First-principles data

## FeOCl-type HfNCl
HSE06 hybrid DFT results
calculated E$_g$: 3.28 eV
experimental value: HfNCl (β, R-3m): band gap 3.5 eV (indirect, approximate)

## tetragonal K$_2$NbSbO$_6$ (I4/mmm)
r2SCAN meta-GGA results
high-frequency relative permittivity: 4.54
frequency of the lowest Γ-point optical mode: 121 cm⁻¹
wavenumber of the highest vibrational mode at the Brillouin zone center with TO–LO splitting: 862 cm⁻¹
mean infrared-active phonon frequency: 200 cm⁻¹

## Ag3B6O10I (R3m), gap: HSE06, wavelength: 532, thickness: 500
r2SCAN with independent particles and HSE06's gap, where absorption reaches 1 per μm results
remark: by direct transitions alone, 0.72 eV above the indirect gap
optical absorption edge taken at α = 1 μm⁻¹: 4.25 eV

## shandite-type Pd$_3$Tl$_2$S$_2$
r2SCAN+rVV10, from the optical spectrum results
free-carrier plasma energy: 2.93 eV

## KLaSiS4 (P21)
HSE06 hybrid DFT results
calculated E$_g$: 3.63 eV

## monoclinic Hg$_2$Sb$_4$O$_5$Br$_4$ (P2$_1$/c)
r2SCAN meta-GGA results
formation energy from the elements: -1.05 eV per atom

## trigonal TlPd$_2$S$_3$ (P$\bar{3}$m1)
DD-r2SCANH with spin-orbit coupling results
DD-r²SCANH E$_g$(min. direct) − E$_g$(fundamental): 0.02 eV

## monoclinic Cs$_2$AlBS$_4$ (C2)
r2SCAN meta-GGA results
ε$_∞$ (r2SCAN): 3.49

## tetragonal SnF$_2$ (P4/mbm)
r2SCAN+rVV10 results
formation energy from the elements: -2.28 eV per atom
experimental value: SnF2 (monoclinic, C2/c): formation enthalpy -649 kJ/mol

## rhombohedral Cs$_4$CaMg$_3$F$_{12}$ (R$\bar{3}$m)
r2SCAN meta-GGA results
mean atomic volume: 16.8 Å³ per atom
experimental value: volume 16.65 Å³/atom (293 K, diffraction)

## orthorhombic TiMo$_2$NiB$_3$ (Cmcm)
r2SCAN+rVV10 results
formation energy from the elements: -0.68 eV per atom

## tetragonal TlPbSeCl (P4/mmm)
r2SCAN+rVV10 results
average effective mass of the heavier carrier: 0.33 m₀

## monoclinic Y$_5$Ru$_2$ (C2/c)
GGA-PBE results
lowest Drude plasma frequency in any crystal direction: 1.54 eV
maximum plasma frequency over all directions: 1.91 eV
rms group velocity of electrons at the Fermi energy: 1.94 10⁵ m/s
resistivity–mean free path product: 33.2 10⁻¹⁶ Ω m²
resistivity times electron mean free path along the axis where the product is smallest: 29.2 10⁻¹⁶ Ω m²
highest ρλ among the transport axes: 42.4 10⁻¹⁶ Ω m²

## LiHfSe2 (R-3m)
r2SCAN+rVV10 results
magnetic moment per atom: 0.00 μB per atom

## cubic Li$_8$SrPt (Fm$\bar{3}$m)
r2SCAN meta-GGA results
mean atomic volume: 24.4 Å³ per atom

## Sr2Ni5Ge3 (R-3m)
DFT-LDA results
formation energy from the elements: -0.49 eV per atom